Computed values

Task: estimate the PBEsol result for B1 ScS (+1% biaxial strain in the (111) plane).
Answer: basal-plane ρ_e-ph at 300 K 30.62 micro-ohm cm, c-axis resistivity due to electron-phonon scattering at 300 K 29.93 micro-ohm cm, electron-phonon coupling parameter 0.826 and mean free path of electrons at 300 K 2.931 nm
In the lab, unstrained ScS (Fm-3m) shows a resistivity of 20 μΩ cm (300 K). In the lab, unstrained ScS (rocksalt, Fm-3m) shows an electron–phonon coupling constant of 0.61 (ceramic, by McMillan's formula, specific heat with McMillan formula).

Q: What does r²SCAN give for TiTaN (P3m1) (on the lattice of TiWN)?
A: The basal-plane ρ_e-ph at 300 K is 19.08 micro-ohm cm, the c-axis resistivity due to electron-phonon scattering at 300 K is 12.31 micro-ohm cm, the electron-phonon coupling parameter is 0.203 and the mean free path of electrons at 300 K is 14.39 nm.

Task: estimate the PBEsol result for Ti2CN (R-3m, No. 166).
Answer: basal-plane ρ_e-ph at 300 K 11.92 micro-ohm cm, c-axis resistivity due to electron-phonon scattering at 300 K 12.21 micro-ohm cm, electron-phonon coupling parameter 0.435 and mean free path of electrons at 300 K 7.508 nm

Task: estimate the PBEsol result for Ti2CSn MAX phase (P63/mmc) (+1% uniaxial strain along [0001]).
Answer: basal-plane ρ_e-ph at 300 K 11.35 micro-ohm cm, electron-phonon coupling parameter 0.254 and mean free path of electrons at 300 K 10.44 nm

Q: What does r²SCAN give for LaZn5 (P6/mmm, No. 191)?
A: The basal-plane ρ_e-ph at 300 K is 37.77 micro-ohm cm, the c-axis resistivity due to electron-phonon scattering at 300 K is 22.39 micro-ohm cm, the electron-phonon coupling parameter is 0.546 and the mean free path of electrons at 300 K is 6.331 nm.

Q: What does r²SCAN give for Ru2Pt (P-3m1, No. 164)?
A: The basal-plane ρ_e-ph at 300 K is 8.500 micro-ohm cm, the c-axis resistivity due to electron-phonon scattering at 300 K is 16.44 micro-ohm cm, the electron-phonon coupling parameter is 0.563 and the mean free path of electrons at 300 K is 5.504 nm.

Task: estimate the PBEsol result for Hf2Ge (I4/mcm, No. 140).
Answer: basal-plane ρ_e-ph at 300 K 35.32 micro-ohm cm, c-axis resistivity due to electron-phonon scattering at 300 K 13.13 micro-ohm cm, electron-phonon coupling parameter 0.272 and mean free path of electrons at 300 K 9.025 nm
In the lab, it shows a resistivity of 40 μΩ cm (polycrystal, 293 K, four-probe).

Task: estimate the PBEsol result for Al3N2P (P3m1) (on the lattice of Ga3N2P) (remark: doubtful).
Answer: basal-plane ρ_e-ph at 300 K 44.79 micro-ohm cm, c-axis resistivity due to electron-phonon scattering at 300 K 58.69 micro-ohm cm, electron-phonon coupling parameter 0.248 and mean free path of electrons at 300 K 16.58 nm

Task: estimate the r²SCAN result for C15 ZrZn2 (Fd-3m) (-1% uniaxial strain along [001]) (remark: doubtful).
Answer: basal-plane ρ_e-ph at 300 K 87.41 micro-ohm cm, c-axis resistivity due to electron-phonon scattering at 300 K 95.30 micro-ohm cm and mean free path of electrons at 300 K 1.450 nm

Q: What does r²SCAN give for fluorite-type AuGa2 (+3% biaxial strain in the (001) plane, other dimensions held)?
A: The basal-plane ρ_e-ph at 300 K is 11.65 micro-ohm cm, the c-axis resistivity due to electron-phonon scattering at 300 K is 12.55 micro-ohm cm, the electron-phonon coupling parameter is 0.641 and the mean free path of electrons at 300 K is 9.250 nm.
When unstrained AuGa2 (Fm-3m) is measured, the resistivity is 12.9 μΩ cm (293 K, quoted from Jan and Pearson). When unstrained AuGa2 (fluorite, Fm-3m) is measured, the electron–phonon coupling constant is 0.442 (single crystal, by McMillan's formula, from measured Tc, assuming mu* = 0.1).

Q: What does PBEsol give for HfTaC2 (P4/mmm, No. 123) (1 + 1 superlattice) (remark: doubtful)?
A: The basal-plane ρ_e-ph at 300 K is 16.39 micro-ohm cm.

Task: estimate the r²SCAN result for TaVN (P4/nmm, No. 129).
Answer: basal-plane ρ_e-ph at 300 K 10.63 micro-ohm cm, c-axis resistivity due to electron-phonon scattering at 300 K 57.13 micro-ohm cm, electron-phonon coupling parameter 0.380 and mean free path of electrons at 300 K 9.076 nm

Task: estimate the PBEsol result for In (I4/mmm).
Answer: basal-plane ρ_e-ph at 300 K 7.433 micro-ohm cm, c-axis resistivity due to electron-phonon scattering at 300 K 7.970 micro-ohm cm, electron-phonon coupling parameter 0.913 and mean free path of electrons at 300 K 9.587 nm
As measured, In (I4/mmm) has a resistivity of 8.33 μΩ cm (in the basal plane, 298 K), a resistivity of 8 μΩ cm (tetragonal, single crystal, along c, 298 K) and an electron–phonon coupling constant of 0.81 (empirical value).

Q: What does r²SCAN give for HfTiN2 (P4/mmm, No. 123) (1 + 1 superlattice)?
A: The basal-plane ρ_e-ph at 300 K is 26.02 micro-ohm cm, the c-axis resistivity due to electron-phonon scattering at 300 K is 21.14 micro-ohm cm, the electron-phonon coupling parameter is 1.060 and the mean free path of electrons at 300 K is 2.870 nm.

Task: estimate the PBEsol result for TiTa3Al2C2 (P3m1, No. 156) (on the lattice of TiW3Al2C2).
Answer: basal-plane ρ_e-ph at 300 K 12.39 micro-ohm cm, c-axis resistivity due to electron-phonon scattering at 300 K 49.18 micro-ohm cm, electron-phonon coupling parameter 0.258 and mean free path of electrons at 300 K 10.35 nm

Q: What does PBEsol give for AuIn2 (Fm-3m) (+0.5% uniaxial strain along [001])?
A: The basal-plane ρ_e-ph at 300 K is 7.839 micro-ohm cm, the c-axis resistivity due to electron-phonon scattering at 300 K is 7.701 micro-ohm cm, the electron-phonon coupling parameter is 0.393 and the mean free path of electrons at 300 K is 15.29 nm.
Experimentally, unstrained AuIn2 (Fm-3m) has a resistivity of 6.3 μΩ cm (273 K) and a resistivity of 8 μΩ cm (295 K, quoted from Jan et al.).

Q: What does PBEsol give for CuAl2-type AgIn2 (+0.5% biaxial strain in the (001) plane)?
A: The basal-plane ρ_e-ph at 300 K is 9.981 micro-ohm cm, the c-axis resistivity due to electron-phonon scattering at 300 K is 11.07 micro-ohm cm, the electron-phonon coupling parameter is 0.625 and the mean free path of electrons at 300 K is 9.672 nm.

Q: What does r²SCAN give for hexagonal WC (+3% biaxial strain in the (0001) plane)?
A: The basal-plane ρ_e-ph at 300 K is 14.05 micro-ohm cm, the c-axis resistivity due to electron-phonon scattering at 300 K is 22.53 micro-ohm cm, the electron-phonon coupling parameter is 0.176 and the mean free path of electrons at 300 K is 18.87 nm.
Experimentally, unstrained WC (P-6m2) has a resistivity of 19.2 μΩ cm (printed as conductivity). Experimentally, unstrained WC (δ-WC, hexagonal, P-6m2) has a resistivity of 20 μΩ cm.

Task: estimate the r²SCAN result for cubic TiC (+1.6% biaxial strain in the (001) plane).
Answer: basal-plane ρ_e-ph at 300 K 13.91 micro-ohm cm, c-axis resistivity due to electron-phonon scattering at 300 K 12.46 micro-ohm cm, electron-phonon coupling parameter 0.220 and mean free path of electrons at 300 K 20.37 nm
In the lab, unstrained TiC (Fm-3m) shows a resistivity of 70 μΩ cm (ceramic, 293 K) and a resistivity of 60 μΩ cm (298 K).

Task: estimate the PBEsol result for Pt (Fm-3m) (+1.5% biaxial strain in the (001) plane).
Answer: basal-plane ρ_e-ph at 300 K 8.581 micro-ohm cm, c-axis resistivity due to electron-phonon scattering at 300 K 8.848 micro-ohm cm, electron-phonon coupling parameter 0.583 and mean free path of electrons at 300 K 5.557 nm
In the lab, unstrained Pt (Fm-3m) shows a resistivity of 10.6 μΩ cm (wire) and an electron–phonon coupling constant of 0.6 (empirical, from tunnelling, Tc and specific heat). In the lab, unstrained Pt (cubic, Fm-3m) shows a resistivity of 10.5 μΩ cm (293 K).

Task: estimate the PBEsol result for NiAs-type IrSn (P63/mmc).
Answer: basal-plane ρ_e-ph at 300 K 7.886 micro-ohm cm, c-axis resistivity due to electron-phonon scattering at 300 K 17.08 micro-ohm cm, electron-phonon coupling parameter 0.335 and mean free path of electrons at 300 K 12.12 nm

Q: What does r²SCAN give for NbMoCSi (P3m1, No. 156) (remark: doubtful)?
A: The basal-plane ρ_e-ph at 300 K is 135.2 micro-ohm cm, the c-axis resistivity due to electron-phonon scattering at 300 K is 129.4 micro-ohm cm, the electron-phonon coupling parameter is 1.328 and the mean free path of electrons at 300 K is 1.061 nm.

Q: What does PBEsol give for B2 RuAl (-2% biaxial strain in the (001) plane)?
A: The basal-plane ρ_e-ph at 300 K is 6.365 micro-ohm cm, the c-axis resistivity due to electron-phonon scattering at 300 K is 6.350 micro-ohm cm, the electron-phonon coupling parameter is 0.360 and the mean free path of electrons at 300 K is 9.247 nm.
Measurements on unstrained RuAl (Pm-3m) find a resistivity of 14.3 μΩ cm (polycrystal, 300 K, van der Pauw).

Q: What does r²SCAN give for face-centered cubic Al (+0.75% biaxial strain in the (001) plane) (remark: doubtful: the k-mesh, or the interpolation on it, may be too coarse)?
A: The basal-plane ρ_e-ph at 300 K is 2.228 micro-ohm cm, the c-axis resistivity due to electron-phonon scattering at 300 K is 2.238 micro-ohm cm, the electron-phonon coupling parameter is 0.391 and the mean free path of electrons at 300 K is 25.89 nm.
Experimentally, unstrained Al (Fm-3m) has a resistivity of 2.65 μΩ cm (polycrystal, 293 K, handbook value). Experimentally, unstrained Al (fcc, Fm-3m) has an electron–phonon coupling constant of 0.42 (proximity tunnelling spectroscopy).

Task: estimate the r²SCAN result for HfZr2CN2 (P3m1).
Answer: basal-plane ρ_e-ph at 300 K 15.78 micro-ohm cm, c-axis resistivity due to electron-phonon scattering at 300 K 16.17 micro-ohm cm, electron-phonon coupling parameter 0.652 and mean free path of electrons at 300 K 6.013 nm

Q: What does PBEsol give for 211 MAX phase Nb2AlC (at 2 GPa)?
A: The basal-plane ρ_e-ph at 300 K is 11.37 micro-ohm cm, the c-axis resistivity due to electron-phonon scattering at 300 K is 55.31 micro-ohm cm, the electron-phonon coupling parameter is 0.348 and the mean free path of electrons at 300 K is 9.277 nm.
Experiment gives Nb2AlC (211 MAX phase, P63/mmc) at ambient pressure a resistivity of 39 μΩ cm (300 K). Experiment gives Nb2AlC (P63/mmc) at ambient pressure a resistivity of 29 μΩ cm (300 K).

Task: estimate the PBEsol result for fcc Ag (-3% biaxial strain in the (001) plane).
Answer: basal-plane ρ_e-ph at 300 K 1.570 micro-ohm cm, c-axis resistivity due to electron-phonon scattering at 300 K 1.597 micro-ohm cm, electron-phonon coupling parameter 0.119 and mean free path of electrons at 300 K 54.25 nm
As measured, unstrained Ag (Fm-3m) has a resistivity of 1.6 μΩ cm (300 K) and an electron–phonon coupling constant of 0.1 (point-contact (transport-like) lambda, free-electron model, point-contact spectroscopy). As measured, unstrained Ag (fcc, Fm-3m) has a resistivity of 1.62 μΩ cm (293 K).

Task: estimate the PBEsol result for bcc Ta (+0.5% biaxial strain in the (001) plane).
Answer: basal-plane ρ_e-ph at 300 K 12.78 micro-ohm cm, c-axis resistivity due to electron-phonon scattering at 300 K 12.47 micro-ohm cm, electron-phonon coupling parameter 0.948 and mean free path of electrons at 300 K 3.652 nm
When unstrained Ta (Im-3m) is measured, the resistivity is 13.1 μΩ cm (polycrystal, 293 K, handbook value), the resistivity is 13.4 μΩ cm (293 K) and the electron–phonon coupling constant is 0.7 (empirical, from tunnelling and Tc data).

Task: estimate the r²SCAN result for hexagonal NiSe (P63/mmc).
Answer: basal-plane ρ_e-ph at 300 K 39.05 micro-ohm cm, c-axis resistivity due to electron-phonon scattering at 300 K 22.92 micro-ohm cm, electron-phonon coupling parameter 0.789 and mean free path of electrons at 300 K 3.868 nm

Task: estimate the r²SCAN result for tetragonal ZrH2 (at 8 GPa).
Answer: basal-plane ρ_e-ph at 300 K 11.67 micro-ohm cm, c-axis resistivity due to electron-phonon scattering at 300 K 11.48 micro-ohm cm, electron-phonon coupling parameter 0.191 and mean free path of electrons at 300 K 17.90 nm

Task: estimate the PBEsol result for Ag2Au (R-3m, No. 166).
Answer: basal-plane ρ_e-ph at 300 K 2.202 micro-ohm cm, c-axis resistivity due to electron-phonon scattering at 300 K 2.854 micro-ohm cm, electron-phonon coupling parameter 0.155 and mean free path of electrons at 300 K 39.40 nm

Q: What does PBEsol give for rocksalt YSe (Fm-3m, No. 225) (+2% biaxial strain in the (001) plane, other dimensions held)?
A: The basal-plane ρ_e-ph at 300 K is 50.82 micro-ohm cm, the c-axis resistivity due to electron-phonon scattering at 300 K is 36.32 micro-ohm cm, the electron-phonon coupling parameter is 1.111 and the mean free path of electrons at 300 K is 2.586 nm.